Zn₃GeO₄ (Cm, #8) (at 2 GPa) was studied in DFT-PBEsol, where its computed energy gap equals 0.00 eV.
Within HSE06@PBE, Si2N2O (Cmc21) (-3% biaxial strain in the (001) plane) is found to have a computed min. direct gap of 7.193 eV.
Within PET-MAD-S 1.6 (machine-learned potential), ordered Hf₀.₇₅Zr₀.₂₅O₂ (Pmm2, #25) (uniaxially strained by +0.5% along [001]) is found to have a V/N of 11.2 Å³ per atom.
Within DFT (LDA), a sheet of CoNiO4 is found to have a WF of 8.02 eV.
Within DFT-PBEsol, CdCoF₄ (Cmmm, #65) is found to have a maximum first-shell Co–neighbour separation r_max of 2.077 Å.
GdFe₄B (P6/mmm, #191) was studied in PBE+U, where its lattice parameter a equals 5.091 Å and its length of lattice vector c equals 7.040 Å.
Within PBE+D3(BJ), Al2CO (F-43m) is found to have a V/N of 11.5 Å³ per atom.
Within hybrid DFT (HSE06), ordered CdS₀.₂₅Se₀.₂₅Te₀.₅ (Pm, #6) (at 4 GPa) is found to have a computed min. direct gap of 1.111 eV.
Sr₂TiSnO₆ (P4/m, #83) (at the lattice parameters of Sr₂HfSnO₆) was studied in DFT-PBEsol, where its mh* (harmonic average over directions) equals 1.130 m₀.
A sheet of SnSSe was studied in DFT-PBE, where its mean in-plane stiffness (2D Young's modulus) equals 59.61 N/m.
Within DFT (LDA), h-BN (P63/mmc) is found to have a V/N of 8.7 Å³ per atom. In experiments on it, the volume is 9.04 Å³/atom (diffraction).
L11 NiCu (R-3m, #166) (at 1.5 GPa) was studied in DFT-PBEsol, where its lattice parameter a equals 2.466 Å, its length of lattice vector c equals 12.16 Å, its density ρ equals 9.505 g/cm³, its average nearest-neighbor distance equals 2.466 Å, its minimum first-shell distance around Cu equals 2.466 Å and its maximum first-shell Cu–neighbour separation r_max equals 2.477 Å.
Within DFT-PBEsol, ordered K₀.₅Li₀.₅BiO₃ (R32, #155) (uniaxially strained by -2% along [1-100]) is found to have a V/N of 13.5 Å³ per atom.
Ba₂ZrPbO₆ (Fm-3m, #225) ((111) plane strained biaxially by +2%) was studied in DFT-PBE, where its elastic strain energy equals 8.935 meV per atom and its mean biaxial stress (tension positive) equals 4.598 GPa.
PHF₂ (P2₁2₁2₁, #19) ((001) plane strained biaxially by -2%) was studied in r2SCAN+D3(BJ), where its lattice parameter a equals 4.182 Å, its b-axis length equals 5.975 Å, its length of lattice vector c equals 7.547 Å, its density ρ equals 2.465 g/cm³, its average nearest-neighbor distance equals 1.506 Å and its minimum first-shell distance around F equals 1.598 Å.
Within DFT-PBE, SiGe₁₁ (P3m1, #156) (uniaxially strained by +1.5% along [11-20], zero transverse strain) is found to have a computed energy gap of 0.00 eV.